Zr2Cu (C2/m) by EAM (force field) → atomic volume 19.8 A^3/atom [measured: Zr2Cu (I4/mmm): volume 19.33 Å³/atom (diffraction)]
beta-vanadia, +2.4% biaxial strain parallel to (001) by optB88-vdW → atomic volume 11.8 A^3/atom [measured: unstrained V2O5 (Pmmn): volume 12.91 Å³/atom (diffraction)]
ordered PtTa0.75Nb0.25 (I4/mmm) by DFT-PBEsol → atomic volume 15.9 A^3/atom
orthorhombic zinc germanium dinitride by DFT-HSE06 → atomic volume 11.4 A^3/atom [measured: volume 11.40 Å³/atom (diffraction)]
tetragonal barium tungsten oxide, external pressure of 4.5 GPa by optPBE-vdW → atomic volume 16.2 A^3/atom
ordered InBr0.6I0.4 (C2/m) by DFT (LDA) → atomic volume 34.3 A^3/atom
SnSbSe3 (R-3) by optB88-vdW → atomic volume 29.0 A^3/atom
Cd4SSe2Te (I-42m) by N12 → atomic volume 28.9 A^3/atom
RuTaP (F-43m) by PET-MAD-S 1.6+D3(BJ) (machine-learned potential) → atomic volume 16.5 A^3/atom
SnCd (Pm-3m) by MACE-MPA-0 (machine-learned potential) → atomic volume 26.1 A^3/atom
aluminium monoselenide (Pnnm) by DFT (LDA) → atomic volume 25.3 A^3/atom
AlRhRuTa (I-4m2) by vdW-DF3-opt2 → atomic volume 14.8 A^3/atom
full-Heusler AlFeCo2 by DFT-r2SCAN → atomic volume 11.3 A^3/atom
Co2NiSi3P6 (C2) by HISS → atomic volume 16.1 A^3/atom
AlIn5As2Sb4 (P3m1), -2% biaxial strain parallel to (0001) by DFT-r2SCAN → atomic volume 31.0 A^3/atom
AgNi2Ir (R-3m) by PET-OMat-S (machine-learned potential) → atomic volume 13.5 A^3/atom
ZnCd2MgO4 (Amm2) by DFT (LDA) → atomic volume 13.4 A^3/atom
ordered Sn0.125Si0.875 (R3), +3% biaxial strain parallel to (0001) by MS2 → atomic volume 20.2 A^3/atom
Al2Rh3Fe (P4/mmm), under uniaxial strain of +1.5% in the [100] direction by HISS → atomic volume 13.3 A^3/atom
Ce2TeH4 (R-3m) by MACE-MPA-0 (machine-learned potential) → atomic volume 15.3 A^3/atom
Ir2ZrCa (P4/mmm), -4.5% biaxial strain parallel to (001) by DFT-HSE06 → atomic volume 17.8 A^3/atom
zinc fluorotitanate (Fm-3m) by SevenNet-0+D3(BJ) (machine-learned potential) → atomic volume 15.0 A^3/atom
RbBeCl3 (Cmc21) by DFT-r2SCAN → atomic volume 27.1 A^3/atom
AlHf2Zr3C2 (P3m1) by DFT-r2SCAN → atomic volume 17.7 A^3/atom
Y2AuO2 (I4/mmm) by OFR2 → atomic volume 17.3 A^3/atom
CdNa2STe (Cm) by DFT-r2SCAN → atomic volume 26.4 A^3/atom
VTa2GeSi5 (C2) by DFT-r2SCAN → atomic volume 14.1 A^3/atom
B5P2AsSb2 (R3m) by DFT-PBEsol → atomic volume 14.4 A^3/atom
Pb2SnCa3Se6 (C2/m) by PET-MAD-S 1.6 (machine-learned potential) → atomic volume 27.6 A^3/atom
Zn3PbSe2Te2 (Cm) by DFT-r2SCAN → atomic volume 29.2 A^3/atom
Ru2Ni2Sr2Si3Ge (C2), -0.75% biaxial strain parallel to (001) by r2SCAN+rVV10 → atomic volume 17.2 A^3/atom
CuPt2 (P63/mmc) by DFT-PBEsol → atomic volume 14.0 A^3/atom